First-principles data

According to DFT (PBEsol), ZrHfSc6Mg4 (space group #139) (+2% (001) biaxial strain, out-of-plane dimension fixed) has a N(E) within ~0.4 eV of EF of 1.153 states/eV per atom, a total energy per atom referenced to zero strain of 6.913 meV per atom and a mean in-plane stress σ∥ (positive = tensile) of 2.384 GPa.

At the hybrid DFT (HSE06) level, PbCdF4 (space group P4/mmm) shows a cell length a of 3.988 Å, a unit-cell edge length c of 5.774 Å, a ρ_calc of 7.155 g/cc, a mean nearest-neighbour distance of 2.419 Å, a shortest F–X distance (X in the first shell) of 2.397 Å and a distance from fluorine to the furthest atom in its first coordination sphere of 2.820 Å.

At the DFT (LDA) level, zinc-blende MgSe (space group F-43m) (-1.5% biaxial strain in the (001) plane) shows a volume per atom of 25.1 Å³ per atom.

At the DFT (PBEsol) level, Mg5TeSe4 (space group #71) shows a calculated lowest direct bandgap of 0.890 eV.

At the DFT (r2SCAN) level, Cu2CdSnSe4 (space group Pmm2) (+1.5% shear strain between [001] and [010]) shows a N(E) within ~0.2 eV of EF of 0.066 states/eV per atom, a total energy per atom referenced to zero strain of 0.498 meV per atom and a τ of 0.436 GPa.

According to DFT (r2SCAN), HfO (hafnium monoxide) (space group #189) has a N(E) within ~0.2 eV of EF of 0.022 states/eV per atom.

At the PET-MAD-S 1.6 (machine-learned potential) level, Pb4SSe3 (space group R-3m) shows a ΔHf of -0.69 eV/atom.

At the RPA@r²SCAN level, LiRbO6 (space group #12) shows a ΔHf of -0.55 eV/atom.

According to DFT (r2SCAN), Al6Cu2RuPt (space group #156) has a ρ_calc of 6.370 g/cc, a mean nearest-neighbour distance of 2.482 Å, a cell length a of 4.170 Å, a unit-cell edge length c of 10.13 Å and an average nearest-neighbor distance at the 11-coordinate Ru site of 2.614 Å.

According to DFT (LDA), PuSi (plutonium monosilicide) (space group #62) has a magnetization M of 2.76 μB per atom. As measured, PuSi (Pnma) has a saturation moment per atom of 0.165 μB (saturation magnetisation).

According to PET-OMat-S (machine-learned potential), CuAu-ordered copper indium sulfide has a ΔHf of -0.50 eV/atom. In the lab, CuInS2 (I-42d) shows a formation enthalpy of -221.7 kJ/mol.

According to DFT (r2SCAN), pre-perovskite PbTiO3 (space group I4/m) (-1.2% uniaxial strain along [001]) has a volume per atom of 14.7 Å³ per atom. Experimentally, unstrained PbTiO3 (I4/m) has a volume of 14.65 Å³/atom (293 K, diffraction).

According to DFT (r2SCAN), B2 GaCo (space group #221) (pressure: 15 GPa) has a volume per atom of 10.8 Å³ per atom. As measured, GaCo (Pm-3m) at ambient pressure has a volume of 11.98 Å³/atom (diffraction).

At the SevenNet-l3i5 (machine-learned potential) level, Ni2Sc7Te2 (space group #44) (+3% [100] uniaxial strain) shows a total energy per atom referenced to zero strain of 2.602 meV per atom and a uniaxial stress (tension positive) of 1.297 GPa.

According to DFT (PBEsol), Sr3Ta2TiO9 (space group P-3m1) has a volume per atom of 12.6 Å³ per atom.

At the TM level, SbTeBr (space group #156) (cell parameters taken from SbSeBr) shows an absorption edge at α = 10 μm⁻¹ of 1.619 eV, a reflectivity at 589 nm of 45.94 %, an index of refraction at 589 nm of 4.822, an extinction coefficient k at 589 nm of 1.334, an index of refraction at 193 nm of 0.873 and an extinction coefficient k at 193 nm of 1.613.

According to rVV10, TiNi2Zn (space group P4/mmm) has a ΔHf of -0.35 eV/atom.

According to PET-OMAD-S (machine-learned potential), InRh6Ir (space group #123) has a volume per atom of 14.2 Å³ per atom.

At the DFT (PBE) level, Mn2CrHf3Si6 (space group #71) shows a cell length a of 5.098 Å, a unit-cell parameter b of 7.921 Å and a unit-cell edge length c of 17.18 Å.

According to AM05, AlTlPAs (space group #109) has a N(E) within ~0.2 eV of EF of 0.401 states/eV per atom.

At the DFT (r2SCAN) level, IrMnZrGe (space group #216) shows a directionally averaged hole effective mass (harmonic mean) of 0.312 m₀, a modulus of rigidity (Hill average) of 86.35 GPa, a polycrystalline Young's modulus (Hill) of 228.0 GPa, a single-crystal elastic constant C11 of 338.4 GPa and a single-crystal elastic constant C12 of 147.8 GPa.

At the DFT (PBEsol) level, Al3Co4Nb (space group #139) (+2% equibiaxial strain in (001)) shows a magnetization M of 0.26 μB per atom.

At the hybrid DFT (HSE06) level, MgGa2SiAs4 (space group Fmm2) shows a calculated band gap Eg of 1.56 eV.

According to hybrid DFT (HSE06), RbScGaF7 (space group Amm2) (+2.4% uniaxial strain along [001], other dimensions held) has a mean nearest-neighbour distance of 2.079 Å, a shortest Rb–X distance (X in the first shell) of 2.850 Å and a distance from rubidium to the furthest atom in its first coordination sphere of 3.361 Å.